DFT results

At the HISS+SOC level, BiTe2 (C2/m) shows a calculated smallest direct gap of 0.377 eV.

As measured, Ga2S3 (Cc) has a band gap of 3.2 eV. At the GW (G0W0@r²SCAN) level, gallium(III) sulfide (#44) shows a calculated smallest direct gap of 3.193 eV.

According to DFT-HSE06, chair graphane (CH) has a calculated smallest direct gap of 4.920 eV.

According to GW (G0W0@HSE06), Cu2CdSiSeTe3 (Cm) has a calculated smallest direct gap of 1.228 eV.

According to DFT-HSE06, LuCuO2 (R-3m) (+2% biaxial strain in the (10-10) plane) has a calculated smallest direct gap of 4.135 eV, an energy relative to the unstrained cell of 10.10 meV/atom and a mean in-plane stress, positive in tension of 5.375 GPa.

Experimentally, Ba2V2O7 (P-1) has a band gap of 3.09 eV (powder, UV-visible absorption edge). At the PBEsol0 level, Ba2V2O7 (C2/m) shows a calculated smallest direct gap of 5.734 eV.

According to HSE06+D3(BJ), AlBNAs (#38) has a calculated smallest direct gap of 3.200 eV.

According to ωB97X, lutetium(III) selenide (#12) has a calculated smallest direct gap of 7.066 eV.

Measurements on K2ZnSe2 (Ibam) find a band gap of 3.4 eV (powder, diffuse reflectance). According to DFT-HSE06, the potassium zinc selenide K2ZnSe2 (#72) has a calculated smallest direct gap of 3.142 eV.

According to HSE12s, Al3AsSb2 (#156) has a calculated smallest direct gap of 1.065 eV.

According to DFT-r2SCAN, Cs2LiTlCl6 (Fm-3m) (+1.5% biaxial strain in the (001) plane, other dimensions held) has a calculated smallest direct gap of 2.006 eV.

According to LDA+SOC, GeSi5 (P3m1) (at 0.5 GPa) has a calculated smallest direct gap of 1.302 eV.